Simulation summary

## trigonal dichromium nitride (Cr2N) (P-31m), using the Ta2N cell parameters
LDA results
magnetic moment per atom: 0.24 μB/atom

## Sr2TiSnO6 (P4/mmm), +3.38% shear strain between [001] and [100]
GGA-PBEsol results
mean nearest-neighbor separation: 2.125 Å
d_min(Sn–first shell): 1.995 Å
d_max from Sn to its first coordination shell: 2.034 Å

## Pt (Fm-3m)
rSCAN results
mean atomic volume: 15.3 Å^3/atom
experiment: volume 15.09 Å³/atom (diffraction)

## Sn4PbGeSe6 (C2/m)
PET-OMAD-S (machine-learned potential) results
mean atomic volume: 25.9 Å^3/atom

## tetragonal Sn2ZnO3 (P4/nmm)
GGA-PBE results
remark: doubtful: it includes the strain energy of another functional's geometry
ΔHf: -1.19 eV atom⁻¹

## trigonal MoSnS4 (P3m1)
r²SCAN+rVV10 results
length of lattice vector a: 3.470 Å
lattice constant c: 11.84 Å
density ρ: 4.610 g/cm3
mean nearest-neighbor separation: 2.490 Å

## monoclinic ordered In0.6Ga0.4N (Cm), under uniaxial strain of -0.75% in the [010] direction
r²SCAN+D3(BJ) results
calculated lowest direct band-gap energy E_dir: 0.488 eV

## orthorhombic In6P5As (C222), +2.4% (001) biaxial strain
r²SCAN results
electron effective mass m*: 0.05 m0

## hexagonal Sn6SiO8 (P63mc)
GGA-PBEsol results
remark: doubtful: it includes the strain energy of another functional's geometry
ΔHf: -1.59 eV atom⁻¹

## alpha-quartz-type carbon dioxide, pressure: 7.5 GPa
GW (G0W0@PBEsol) results
calculated lowest direct band-gap energy E_dir: 9.503 eV

## tetragonal Y2PCl3 (P4/mmm), uniaxial [110] strain of +3%, laterally clamped
GGA-PBEsol results
mean nearest-neighbor separation: 2.669 Å
d_min(Y–first shell): 2.615 Å
d_max from Y to its first coordination shell: 2.777 Å

## Ti (Im-3m), at 5 GPa
r²SCAN results
mean atomic volume: 16.5 Å^3/atom
experiment: Ti (Im-3m) at ambient pressure: volume 17.68 Å³/atom (298 K, diffraction)

## trigonal thallium pyrovanadate (Tl4V2O7) (P-3m1), under uniaxial strain of -1% in the [1-100] direction
GGA-PBE results
remark: doubtful
electron effective mass m*: 1.32 m0

## cubic aluminum nitride (F-43m), +1.6% (001) biaxial strain, out-of-plane dimension fixed
r²SCAN results
low-frequency dielectric constant: 8.3
experiment: AlN (F-43m): static permittivity 8.07 (film, from the ellipsometric dielectric function)

## monoclinic Hg6Si2O7 (C2/m), under uniaxial strain of +1% in the [010] direction
GGA-PBE results
harmonic average of the effective mass of holes over crystal directions: 0.669 m0

## LiNbO3 (C2/m), -1.6% uniaxial strain along [010]
GGA-PBEsol results
strain energy Es: 1.551 meV/atom
uniaxial stress σ (positive in tension): -2.414 GPa

## orthorhombic carbon (C) (Fmmm)
optB88-vdW results
wavenumber of the lowest-lying optical phonon at the Brillouin zone centre (negative if imaginary): 845.2 cm-1

## monoclinic GaLiSiO4 (C2/m), pressure: 12 GPa
r²SCAN results
calculated band gap: 5.05 eV

## tetragonal AlScLa2O6 (P4/mmm)
GGA-PBEsol results
electron effective mass m*: 0.59 m0

## tetragonal ordered Cd0.5Zn0.5O (P-4m2), -1.2% (001) biaxial strain
HSE results
calculated lowest direct band-gap energy E_dir: 1.428 eV

## tetragonal MnNaP (P4/nmm)
GGA-PBEsol results
mean atomic volume: 16.1 Å^3/atom

## In6AlAs7 (I-4m2), -4.5% uniaxial strain along [110]
GGA-PBEsol results
strain energy Es: 8.235 meV/atom
uniaxial stress σ (positive in tension): -2.021 GPa

## ordered GaSe0.75S0.25, freestanding sheet
r²SCAN results
electron effective mass m*: 0.25 m0

## rock-salt cadmium telluride (Fm-3m), -1.5% (001) biaxial strain
GGA-PBEsol results
mean atomic volume: 26.3 Å^3/atom
experiment: unstrained CdTe (F-43m): volume 34.01 Å³/atom (diffraction)